Simulation summary

[r2SCAN+rVV10] ZnGeP2 (Fdd2): calculated band gap = 1.46 eV; vs expt.: ZnGeP2 (I-42d): band gap = 2.0 eV (single crystal, absorption edge and electroreflectance)
[r2SCAN+rVV10] Hf3WSi2C6 (P3m1): calculated band gap = 0.00 eV
[r²SCAN] B2 MnPd (Pm-3m), -2.4% biaxial strain in the (001) plane (remark: not the ground state): calculated band gap = 0.00 eV; vs expt.: unstrained MnPd (P4/mmm): band gap = 0 eV (metallic, no gap)
[TASK] Be2CuInTe4 (I-42m): calculated band gap = 1.30 eV
[MS-B86bl] Sr4GaSi3 (Pmm2), +0.5% uniaxial deformation along [001]: calculated band gap = 0.00 eV
[vdW-DF-cx] PbAg2GeO4 (I222): calculated band gap = 0.68 eV
[HSE06] Ti2Nb3Co5 (P4/mmm): calculated band gap = 0.00 eV
[HSE06] Sr2Pd4As3Bi (P-4m2): calculated band gap = 0.00 eV
[GW (G0W0@r2SCAN)] Cs2AgBiCl6 double perovskite (Fm-3m), under biaxial strain of -0.75% in the (001) plane: calculated band gap = 3.45 eV; vs expt.: unstrained Cs2AgBiCl6 (elpasolite (double perovskite), Fm-3m): band gap = 2.77 eV (powder, indirect)
[vdW-DF-C09] V2Se3 (C2/m), -1.6% uniaxial deformation along [010]: calculated band gap = 0.00 eV
[HSE06] Cd4MgBeSe4Te2 (Pmm2), 3 GPa: calculated band gap = 1.78 eV
[evGW0@r2SCAN] SrSnO3 (Imma), +3.6% uniaxial deformation along [010]: calculated band gap = 3.73 eV; vs expt.: unstrained SrSnO3 (Pnma): optical gap = 4.1 eV (roughly, an indirect gap, at an unstated temperature)
[optB88-vdW] YRuIr (Imma): calculated band gap = 0.00 eV
[LDA] CrPS3 (C2/m), keeping the CrPSe3 lattice: calculated band gap = 0.00 eV
[PBEsol+DMFT] Y3CoAlS7 (P63): calculated band gap = 0.00 eV
[PBEsol] Hg3PdGa2Al3 (P-62m): calculated band gap = 0.00 eV